Computed values

[DFT (PBE)] Ni (Fm-3m): volume = 10.8 Å³/atom [measured: volume = 10.94 Å³/atom (diffraction)]
[PBE0] ordered GaP0.5As0.25Sb0.25(11-20) (R3m), 10.2 Å film: calculated smallest direct gap = 2.096 eV
[DFT (PBEsol)] Pt7Au (Fm-3m), neutral antisite Au on the Pt sublattice (next to 12 Pt), 32-atom cell: mean outward shift of the defect site's first shell of neighbours = 0.017 Å, largest shift of a host atom = 0.017 Å
[DFT (PBEsol)] ordered Al2Sn0.5Ge0.5SiO7 (Cm) (remark: doubtful: it includes the strain energy of another functional's geometry): energy of mixing from Al2GeSiO7 and Al2SnSiO7 in the Cm structure = 6.238 meV/atom
[DFT (PBEsol)] ordered Hf0.4Ti0.6N (C2/m), substitutional C on the N site (site 1 of 3), 1 in 15: density of states within about 0.4 eV of the Fermi level = 0.377 states/eV per atom
[GW (G0W0@PBEsol)] CaY2Te2Se2 (P2/m): calculated band gap = 1.88 eV
[PW91] ordered Sn0.0625Ge0.0625Si0.875 (P-4m2): calculated widest gap near the Fermi level = 0.302 eV, calculated gap between filled and empty levels = 0.302 eV
[DFT-LDA] ordered Mg0.5Zn0.5O(10-10) (R-3m), 3.5 Å film: electron affinity = 3.91 eV
[DFT (PBE)] TaWO4(110) (I41md), 4.9 Å film (remark: doubtful: it includes the strain energy of another functional's geometry): surface energy = 1.41 J/m2
[DFT (PBEsol)] SrSc2ZrO6 (Pmc21): calculated widest gap near the Fermi level = 3.542 eV, calculated gap between filled and empty levels = 3.542 eV
[SCAN] C54 TiGe2 (Fddd), (010) surface, 10.7 Å film: density of states within about 0.2 eV of the Fermi level = 0.485 states/eV per atom
[rev-vdW-DF2] WMo2Te6 (P3m1), Fe substituting for Mo (site 2 of 2), 1 in 8: net spin moment of the cell = 2 μB, largest spin moment on one atom = 1.962 μB